First-principles data

Ga5AlPAs5 in P3m1, +1% uniaxial strain along [1-100] by GGA-PBE => harmonic mean of the directional hole effective masses 0.094 m0, strain energy E_s 0.722 meV/atom, axial stress under uniaxial loading (tensile positive) 1.091 GPa
orthorhombic ordered Cd0.4Zn0.6Se0.8Te0.2 in Imm2, #44, (001) in-plane biaxial strain of -1.5% by GGA-PBE => CBM effective mass 0.06 m0
trigonal Al6P5As in P3m1, #156 by vdW-DF-C09 => CBM effective mass 0.35 m0
monoclinic HfWO5 in Pm, #6, +1.2% shear, axes [010] and [001] by HSE06@PBE => calculated energy band gap 3.31 eV
rhombohedral hafnium silicate (HfSiO4) in R-3m, #166 by optB86b-vdW => harmonic mean of the directional hole effective masses 0.953 m0
monoclinic tungsten diphosphide (WP2) in C2/m, #12 by GGA-PBEsol => volume per atom 14.5 Å³/atom; vs experiment: volume 14.60 Å³/atom (diffraction)
hexagonal ordered Ta0.5Nb0.5N in P-6m2, #187, at a pressure of 3 GPa by WC => total density of states (TDOS) at E_F 0.184 states/eV per atom, average Fermi velocity 4.710 10⁵ m/s
rhombohedral ordered In0.75Al0.25As0.75P0.25 in R3m, #160 by GGA-PBEsol => volume per atom 26.1 Å³/atom